[DFT-LDA] tetragonal Ru5W4Ti (space group #123), +2.4% biaxial strain in the (001) plane: computed band gap = 0.0 eV
[PET-OMAD-S (machine-learned potential)] tetragonal BiMgK (space group #129): bulk modulus = 20 GPa
[GW (G0W0@PBE)] monoclinic Mo3WSe3S3Te2 (space group #6): computed smallest direct gap = 1.067 eV
[DFT (r2SCAN)] tetragonal InAgSe2 (space group #140): density = 6.630 g/cm³, mean distance to the nearest neighbour = 2.764 Å, lattice constant a = 7.540 Å, lattice constant c = 6.707 Å, mean distance from the Ag site to its 10 nearest neighbours = 3.245 Å; vs experimental value: InAgSe2 (chalcopyrite, I-42d): density = 5.81 g/cm³ (X-ray)
[DFT-LDA] trigonal WNbS3Se (space group #156), -2.4% biaxial strain in the (0001) plane: density of states within about 0.2 eV of the Fermi level = 0.424 states/eV per atom
[DFT-LDA] trigonal ZnMg2O3 (space group #164), +1.6% uniaxial strain along [1-100]: volume = 9 Å³/atom
[DFT-LDA] tetragonal ordered InP0.2As0.8 (space group #82), -3% uniaxial strain along [100], other dimensions held: mean distance to the nearest neighbour = 2.541 Å, shortest distance from P to its first shell of neighbours = 2.503 Å, longest distance from P to its first shell of neighbours = 2.509 Å
[PBE+D3(BJ)] tetragonal ZnSn2CdO4 (space group #129): lattice constant a = 3.949 Å, lattice constant c = 15.93 Å, density = 6.407 g/cm³, mean distance to the nearest neighbour = 2.155 Å
[DFT (r2SCAN)] hexagonal ordered Pt2Ge0.5Si0.5 (space group #187), on the lattice of Co4GeSi: density of states within about 0.2 eV of the Fermi level = 0.322 states/eV per atom
[HSE06@PBE] trigonal Ga6PN5 (space group #157), +1.5% biaxial strain in the (0001) plane, other dimensions held: computed band gap = 2.3 eV
[DFT (r2SCAN)] hexagonal AuCl (space group #186): computed band gap = 0.3 eV
[rev-vdW-DF2] trigonal GeBi4Te7 (space group #164): computed band gap = 0.4 eV; vs experimental value: band gap = 0.22 eV (0 K, intrinsic conductivity against temperature)
[PET-OMAD-S (machine-learned potential)] GaAlSb2 (space group C2/m): bulk modulus = 57 GPa
[DFT (r2SCAN)] orthorhombic ordered In0.5Ga0.5As (space group #39), -1.5% uniaxial strain along [001], other dimensions held: energy relative to the unstrained cell = 1.843 meV/atom, uniaxial stress, positive in tension = -1.472 GPa
[GW (G0W0@PBE)] trigonal Na3BrI2 (space group #164), +2% biaxial strain in the (0001) plane: computed smallest direct gap = 5.342 eV
[MACE-MPA-0 (machine-learned potential)] monoclinic W2ZnCdO8 (space group #3), +4.5% shear strain between [001] and [010]: energy relative to the unstrained cell = 4.496 meV/atom, shear stress = 2.558 GPa
[DFT (PBEsol)] rhombohedral MgCuSe2 (space group #160), -2% uniaxial strain along [0001]: density of states within about 0.2 eV of the Fermi level = 0.607 states/eV per atom, mean Fermi velocity = 3.552 10⁵ m/s, energy relative to the unstrained cell = 1.641 meV/atom, uniaxial stress, positive in tension = -1.027 GPa
[MACE-MPA-0 (machine-learned potential)] rhombohedral ordered Mg0.4Zn0.6Se (space group #160): shear modulus (Hill average) = 21.38 GPa, Young's modulus (Hill average) = 56.37 GPa, elastic constant C11 = 83.03 GPa, elastic constant C12 = 41.06 GPa, elastic constant C13 = 30.43 GPa, elastic constant C33 = 95.74 GPa
[MACE-MPA-0 (machine-learned potential)] tetragonal TiTa2C2Si (space group #107): elastic constant C44 = 45.88 GPa, Poisson's ratio (Hill average) = 0.318, longitudinal speed of sound in a polycrystal = 5.631 km/s, transverse speed of sound in a polycrystal = 2.909 km/s, elastic Debye temperature = 406.9 K
[PBE+D3(BJ)] monoclinic ReWSe4 (space group #6): energy of formation = -0.4 eV/atom
[DFT (PBEsol)] monoclinic W2TaTiN4 (space group #10), at 2.5 GPa: volume = 10 Å³/atom
[DFT (PBE)] TaNbAsP (space group Imm2), -3% biaxial strain in the (001) plane: density of states within about 0.2 eV of the Fermi level = 0.148 states/eV per atom, energy relative to the unstrained cell = 34.01 meV/atom, mean in-plane stress, positive in tension = -10.86 GPa
[DFT (PBEsol)] rock-salt LiCl (space group #225), -1% biaxial strain in the (001) plane (remark: without LO-TO splitting): top optical phonon = 228 cm-1; vs experimental value: LiCl (Fm-3m): highest zone-centre phonon = 201 cm⁻¹ (film, far-infrared transmission)
[DFT-LDA] trigonal ordered Sn0.25Ge0.75 (space group #156), +1.6% biaxial strain in the (0001) plane: volume = 25 Å³/atom
[DFT-LDA] delta′-NbN (space group #194): lowest optical phonon at the zone centre (negative if imaginary) = 183.6 cm⁻¹
[DFT-LDA] trigonal CrSe2 (space group #164): net moment = 0.7 μB/atom
[PBE+D3(BJ)] rhombohedral Hg2NBr (space group #160), at 8 GPa: computed band gap = 0.0 eV
[DFT (PBEsol)] ordered W0.25Mo0.75O3, nanosheet: lattice constant a = 3.753 Å, lattice constant b = 7.453 Å, mean distance to the nearest neighbour = 1.796 Å, height between the outermost atoms = 6.346 Å
[PET-OMat-S (machine-learned potential)] tetragonal WO3 (space group #129): energy relative to the P6/mmm structure = -3.25 meV/atom
[DFT (PBEsol)] orthorhombic Fe2Cr (space group #69), +1% biaxial strain in the (001) plane: longest distance from Cr to its first shell of neighbours = 2.429 Å, strain normal to the (001) plane = -0.786 %
[DFT (PBEsol)] CuAu-ordered In0.5Ga0.5Sb, -1.2% uniaxial strain along [100]: lattice constant c = 6.358 Å, density = 5.662 g/cm³, mean distance to the nearest neighbour = 2.700 Å, shortest distance from Sb to its first shell of neighbours = 2.665 Å, longest distance from Sb to its first shell of neighbours = 2.799 Å, mean transverse strain = 0.337 %
[DFT (PBE)] hexagonal ZnW6SiSe6 (space group #174): volume = 20 Å³/atom